Calculated properties

| compound | space group | method | result | measured |
|---|---|---|---|---|
| tetragonal dimanganese boride | I4/mcm | B3LYP | lattice constant a 5.375 Å; lattice constant c 4.733 Å | a = 5.148, c = 4.208 Å (CuAl2 type, X-ray diffraction) |
| inverse spinel cobalt gallate | Imma | DFT (LDA) | lattice constant a 5.601 Å; lattice constant b 5.905 Å; lattice constant c 8.303 Å | - |
| Bi$_2$Ba$_3$TeO$_9$ | P-3c1 | optB88-vdW | lattice constant a 6.245 Å; lattice constant c 14.853 Å | a = 6.183, c = 14.864 Å (diffraction) |
| monoclinic nickel tungstate | - | PBE+D3 | lattice constant a 4.568 Å; lattice constant b 5.674 Å; lattice constant c 4.922 Å; cell angle β 89.86 degrees | a = 4.6, b = 5.666, c = 4.912 Å (powder X-ray diffraction, on the paper's own axes) |
| orthorhombic perovskite OsNaO$_3$ | - | DFT (r2SCAN) | lattice constant a 5.376 Å; lattice constant b 7.562 Å; lattice constant c 5.314 Å | a = 5.384, b = 7.58, c = 5.328 Å (synchrotron powder XRD, on the paper's own axes) |
| δ-yttrium sulfide | P2$_1$/m | MS2 | lattice constant a 10.197 Å; lattice constant b 4.024 Å; lattice constant c 17.610 Å; cell angle β 98.67 degrees | - |
| KH | Fm-3m | HSEsol | lattice constant a 5.604 Å | a = 5.7 Å (B1) |
| A15 vanadium-gallium | - | r2SCAN+D3 | lattice constant a 4.778 Å | a = 4.82 Å (A15) |
| Ru3Sn7 | Im-3m | SCAN | lattice constant a 9.352 Å | a = 9.353 Å (293 K, diffraction) |
| C14 Laves phase Fe$_2$Nb | - | r2SCAN+D3 | lattice constant a 4.864 Å; lattice constant c 7.914 Å | a = 4.83, c = 7.88 Å (C14 (MgZn2 type)) |
| K4Si23 | Pm-3n | DFT (r2SCAN) | lattice constant a 10.294 Å | a = 10.275 Å (clathrate I) |
| anti-ReO3 copper nitride | - | OFR2 | lattice constant a 3.776 Å | a = 3.81 Å (D0_9) |